Calculated properties

Crystal, Symmetry, System, Theory, Remark, Result, experiment
Ca1 Ir1 O3, "Cmcm, No. 63", -, r²SCAN, -, density 8.24 g/cm³; energy above competing phases -2 meV/atom; cohesive energy 5.45 eV/atom; states at Fermi level 0.24 per eV per atom, -
Ba3 Br2 Er2 O5, "I4/mmm, No. 139", -, r²SCAN, 4f moments left out, net magnetic moment 0.00 μB/atom, -
α-Cu(IO3)2, -, -, r²SCAN+U+rVV10, -, density 5.43 g/cm³; energy above competing phases -57 meV/atom, "density = 5.275 g/cm³ (α, monoclinic)"
As2 S1 Sc6(201) surface, "C2/m, No. 12", -, r²SCAN, -, work function 2.96 eV, -
F7 Hf1 Sm1, "P21, No. 4", -, r²SCAN, -, density 5.30 g/cm³; energy above competing phases 22 meV/atom, -
Fe1 Nb1 Te3, "P21/m, No. 11", -, r²SCAN, -, volume 28.3 Å³/atom, -
Co1 Hf2 In1, "Fm-3m, No. 225", -, r²SCAN+rVV10, -, largest atomic moment 1.88 μB; magnetisation 0.00 T; size of the spin polarisation at Fermi level 0.00 %; lead of parallel spins over the best other order -18 meV per magnetic atom, -
Ga1 Ti1 V2, "Cmcm, No. 63", -, GGA-PBEsol, -, net magnetic moment 0.00 μB/atom, -
Co2 Si1 Zn1, "Fm-3m, No. 225", -, r²SCAN, -, net magnetic moment 0.00 μB/atom, -
As2 S2 Se1(11-26) surface, "R-3m, No. 166", -, r²SCAN+rVV10, perhaps lowered by a distortion, surface energy 0.18 J/m2, -
O4 Sr2 Ti1, "Pbam, No. 55", -, r²SCAN, -, net magnetic moment 0.00 μB/atom, -
SnSbTe3, P21/m, (001) surface, the study of adsorption in HSE06+D4 (starting from r²SCAN+rVV10's structures), -, adsorption energy of CO by HSE06+D4 -0.12 eV, -
β-Ta(201) surface, "P42/mnm, No. 136", -, GGA-PBEsol, -, work function 4.04 eV, Ta (Im-3m): work function = 4.19 eV (thermionic emitter)
Ag2 Ga1 Te3, "Cc, No. 9", -, r²SCAN, -, surface energy of the lowest termination of the easiest face 0.20 J/m²; work function of the lowest termination of the easiest face 5.13 eV, -
BiScO4, P2/c, -, r²SCAN+rVV10, -, density 7.04 g/cm³; energy above competing phases 18 meV/atom; cohesive energy 5.23 eV/atom, -
Ga7 La8 O24 Sb1, "P-1, No. 2", -, HSE, -, "strongest infrared line in HSE06 226 cm⁻¹; strength of the strongest infrared line in HSE06 3425 km/mol per formula unit; strength per volume of all the infrared lines in HSE06 77.59 km/mol per Å³; share of the strongest infrared line in the strength of all, in HSE06 9 %; highest vibration at Γ, without the longitudinal shift, in HSE06 673 cm⁻¹", -
Ni2 Si3, "P63/mmc, No. 194", compare: mixture, RPBE, -, volume in RPBE 13.44 Å³ per atom; formation energy in RPBE -0.358 eV per atom, -
Ca5CuO6, C2/m, -, "r²SCAN+U (on a learned potential's structures, which DFT didn't relax again where its forces were small, with any size correction from that potential's own relaxations)", here with no correction for the supercell's size, migration barrier for O by vacancies in all three directions 1.26 eV, -
Fe4 Ge8 Ho1 O28 Y3, "P1, No. 1", interstitial Al atom, r²SCAN+U, 4f moments left out, change of the cell's net moment with one Al atom added 1 μB, -
β′-AgZn(221) surface, "Pm-3m, No. 221", -, r²SCAN, -, surface energy 1.09 J/m2, -
Ni4 P4 Y3(017) surface, "Immm, No. 71", -, RPBE, "on (017), next to Ni and Y", energy of NH3's fragments side by side in RPBE -1.61 eV, -
ScTiN, Pnma, neutral N vacancy, r²SCAN, -, change of the net moment by a vacancy 0.14 μB, -
InOsO4, P21/c, (10-1) surface, r²SCAN, -, surface energy 1.38 J/m2, -
Al2 C1 Ti6, "P-3m1, No. 164", -, r²SCAN, the magnetic order is undecided, largest atomic moment 0.24 μB; magnetisation 0.00 T; size of the spin polarisation at Fermi level 0.00 %; lead of parallel spins over the best other order -3 meV per magnetic atom, -
In4 S4 Sn1, "Pa-3, No. 205", -, r²SCAN, -, density 4.75 g/cm³; energy above competing phases -30 meV/atom; cohesive energy 3.40 eV/atom, In4 S4 Sn1 (cubic): density = 4.981 g/cm³ (calculated from X-ray cell)
Ba1 Cu2 Zn3(110) surface, "Cmcm, No. 63", -, the study of adsorption in HSE06+D4 (starting from r²SCAN+rVV10's structures), -, adsorption energy of H by HSE06+D4 -0.58 eV, -
ordered Ba0.5Ca0.5O2, "P-1, No. 2", -, r²SCAN, without LO-TO splitting, highest zone-center phonon frequency 919 cm-1, -
Mn6CoRu, Cmmm, -, r²SCAN, -, largest atomic moment 3.64 μB; magnetisation 0.96 T; size of the spin polarisation at Fermi level 3 %; lead of parallel spins over the best other order -286 meV per magnetic atom, -
hexagonal CdS(10-10) surface, -, -, r²SCAN+rVV10, -, ionization energy 6.21 eV, CdS (P63mc): ionisation energy = 7.26 eV (photoemission)
As4 Ga4 S1 Zn1, "R3m, No. 160", -, HSE, -, calculated band gap 1.50 eV, -
Ag1 Ga1 S4 Zn2, "I-42m, No. 121", -, r²SCAN+rVV10, -, volume 20.2 Å³/atom, -
Nd2 Ni1 Ru1(100) surface, "P21/m, No. 11", spin polarisation off, r²SCAN, -, surface energy 0.77 J/m2, -